When NiRu3W2 (P1) is calculated with r2SCAN+rVV10, the near-Fermi-level density of states (DOS, window half-width ≈ 0.4 eV) is 1.006 states/eV per atom.
When a neutral In interstitial in InHf4Te8 (R-3m) (cell size N_atoms = 26) is calculated with optB86b-vdW, the near-Fermi-level density of states (DOS, window half-width ≈ 0.4 eV) is 0.421 states/eV per atom.
We ran DFT-HSE06 on an Al2CuNiLa(100) slab (P4/nmm) (thickness t = 8.4 Å) (remark: doubtful: it includes the strain energy of another functional's geometry) and found that its surface formation energy is 1.3 J/m².
Measurements on SnZrS3 (Pnma) find a volume of 23.63 Å³/atom (295 K, diffraction). When SnZrS3 (Pnma) is calculated with DFT-r2SCAN, the volume per atom is 25 Å^3/atom.
We ran DFT-r2SCAN on a V2HfCaO8(100) slab (I-4m2) (thickness t = 7.0 Å) and found that its surface formation energy is 0.5 J/m².
We ran WC on a Zn-for-Fe substitution in delta-Al3FeSi2 (Pbcn) (site fraction 1/4) (remark: doubtful: it includes the strain energy of another functional's geometry) and found that its energy of substitution is 3.2 eV.
When LuB2C2 (P4/mbm) is calculated with PET-OMat-S (machine-learned potential), the formation enthalpy is -0.5 eV per atom.
We ran MACE-MPA-0 (machine-learned potential) on a Ta-for-Sc substitution in Ni4ScLa (F-43m) (site fraction 1/4) and found that its energy of substitution is 1.8 eV.
We ran DFT-HSE06 on the (110) surface of Fe2CoAl (F-43m) (9.9 Å film) (remark: doubtful) and found that its vacuum work function is 4.8 eV.
We ran mBEEF on the (010) surface of SrPt2As2 (P21/c) (4.5 Å film) and found that its vacuum work function is 3.6 eV.
When a Mn-for-Zr substitution (next to 4 Mo and 9 Zr) in MoZr5 (P4/mmm) (site fraction 1/20) is calculated with DFT-r2SCAN, the unit cell dimension a is 3.364 angstrom, the c lattice constant is 11.36 angstrom, the average bond length at the dopant site (13 nearest neighbors) is 3.057 angstrom and the ΔV/V (per-atom volumes) is -1.796 %.
When a Fe-for-Al substitution in AlMoTa2N2 (P4/nmm) (site fraction 1/8) is calculated with r2SCAN+rVV10, the near-Fermi-level density of states (DOS, window half-width ≈ 0.4 eV) is 0.282 states/eV per atom.
When V2DyGdO8 (I-4m2) is calculated with PBE0 (remark: doubtful: it includes the strain energy of another functional's geometry), the ΔH_mix relative to GdVO4 (I41/amd) and DyVO4 (I41/amd) is -7.798 meV per atom.
When a ZnLiPO4(100) slab (I-4) (thickness t = 7.1 Å) is calculated with DFT-PBEsol, the surface formation energy is 0.7 J/m².
We ran DFT-PBEsol on ZnPdLa2 (P2_1/m) and found that its near-Fermi-level density of states (DOS, window half-width ≈ 0.4 eV) is 0.984 states/eV per atom.
When a P-for-S substitution (4-fold site) in NiScLaS3 (P2_1/m) (site fraction 1/12) is calculated with DFT-HSE06, the calculated energy gap between occupied and unoccupied states is 0.000 eV.
When TaTiSr2O6 (Fm-3m) is calculated with r2SCAN+SOC, the near-Fermi-level density of states (DOS, window half-width ≈ 0.4 eV) is 0.208 states/eV per atom.
When a (100)-oriented film of SnAg4Pd (approximately 9 Å thick, indexed in the ordered unit cell, with Au on the outermost Ag sites) is calculated with DFT-PBEsol, the average nearest-neighbour interatomic distance is 2.727 angstrom, the thickness between the outermost atoms is 6.906 angstrom and the shortest interatomic distance between a substituted site and the remainder of the film is 2.729 angstrom.
When MoHfO5 (Pm) is calculated with PET-MAD-S 1.6 (machine-learned potential), the volume per atom is 13 Å^3/atom.
When Zn2Tl12Ba7S14 (P1) (middle pair) is calculated with r2SCAN+rVV10, the shortest Zn–Zn distance is 4.820 angstrom.
We ran mBJ on AgMg2F5 (Cmcm) and found that its calculated bandgap is 4.9 eV.
When a MnBaP(100) slab (P4/nmm) (thickness t = 5.7 Å) is calculated with DFT-PBEsol, the surface formation energy is 1.1 J/m².
We ran DFT (LDA) on a Bi-for-Te substitution in MoSnSe3Te (P3m1) (site fraction 1/4) and found that its near-Fermi-level density of states (DOS, window half-width ≈ 0.4 eV) is 0.349 states/eV per atom.
When a MnBSi(010) slab (P2_1/m) (thickness t = 5.7 Å) is calculated with mBEEF (remark: doubtful: it includes the strain energy of another functional's geometry), the surface formation energy is 2.2 J/m².
When a neutral vacancy on the Sc sublattice in AuNi2Sc (P4/mmm) (cell size N_atoms = 32) is calculated with vdW-DF, the near-Fermi-level density of states (DOS, window half-width ≈ 0.4 eV) is 0.622 states/eV per atom.
When Hf2Fe2IrRhAlIn (I212121) is calculated with DFT-HSE06 (remark: doubtful), the calculated bandgap is 0.8 eV.
We ran PBEsol+DMFT on AlCr2C (R-3m) and found that its maximum long-time d-shell magnetic moment in the paramagnetic phase is 0.556 μ_B, its maximum short-time (τ = 0) d-shell moment is 1.983 μ_B and its QP mass enhancement is 1.482.
When the (100) surface of TiV5 (Cmmm) (6.4 Å film) is calculated with DFT-HSE06, the vacuum work function is 5.0 eV.
Experiment gives Ag4SiO4 (P42/n) a volume of 14.75 Å³/atom (diffraction). When Ag4SiO4 (P4_2/n) is calculated with SevenNet-l3i5 (machine-learned potential), the volume per atom is 15 Å^3/atom.
When a neutral Rh-on-Cu antisite defect in Cu4Rh2La (I4/mmm) (cell size N_atoms = 28) is calculated with DFT-r2SCAN, the near-Fermi-level density of states (DOS, window half-width ≈ 0.4 eV) is 0.749 states/eV per atom.
We ran DFT (LDA) on a BiInRh(110) slab (F-43m) (thickness t = 11.4 Å) (remark: doubtful: it includes the strain energy of another functional's geometry) and found that its surface formation energy is 1.0 J/m².
When Zn2BaSb2 (I4/mmm) is calculated with r2SCAN+SOC, the near-Fermi-level density of states (DOS, window half-width ≈ 0.4 eV) is 0.122 states/eV per atom.